Computed values

Compound & Symmetry & measured & Theory & Result \\
\hline
α-MnTe₂O₅ & - & volume = 15.58 Å³/atom (diffraction) & r2SCAN+U & V/N 15.7 Å^3/atom \\
HfIn₂F₆ & P3̄m1 & - & r2SCAN+rVV10 & Bader partial charge averaged over In sites 0.87 e; Bader partial charge averaged over Hf sites 2.92 e; Bader partial charge averaged over F sites -0.78 e \\
Al₂Ti₆O & Fm3̄m & - & DFT-r2SCAN & Vzz(Ti) -4.16 ×10²¹ V/m²; EFG asymmetry parameter η at the Ti site 0.00; absolute value of eQV_zz/h at the titanium nucleus 24.8 MHz; frequency of the uppermost Ti NQR line 5.32 MHz; Vzz(Al) 0.00 ×10²¹ V/m²; Vzz(O) 0.00 ×10²¹ V/m² \\
Mn₆La₂BaSi₆ & I4/mmm & - & DFT-r2SCAN & average QTAIM atomic volume of Ba 25.6 Å^3; average QTAIM atomic volume of La 21.4 Å^3; average QTAIM atomic volume of Mn 14.5 Å^3; average QTAIM atomic volume of Si 22.9 Å^3 \\
Y₃GeN & Cmcm & - & DFT-r2SCAN & average QTAIM atomic volume of Y 17.8 Å^3; average QTAIM atomic volume of Ge 35.1 Å^3; average QTAIM atomic volume of N 16.8 Å^3 \\
RbNbS3 & Cmc21 & - & r2SCAN+rVV10 & average electron effective mass 0.98 m_e \\
Na2PuF6 & Immm & - & r2SCAN+U & net magnetic moment μ 0.00 μB per atom \\
CaLa2P2 & P4/mbm & - & r2SCAN+rVV10 & electronic density of states at the Fermi level N(EF) 0.33 per eV per atom \\